Crystal & Method & Lattice constant a [Å] & Lattice constant b [Å] & Lattice constant c [Å] & measured \\
\hline
yellow-phase caesium tin iodide & DFT-PBE & 10.871 & 4.819 & 18.066 & a = 10.35, b = 4.763, c = 17.684 Å (300 K, diffraction, on the paper's own axes) \\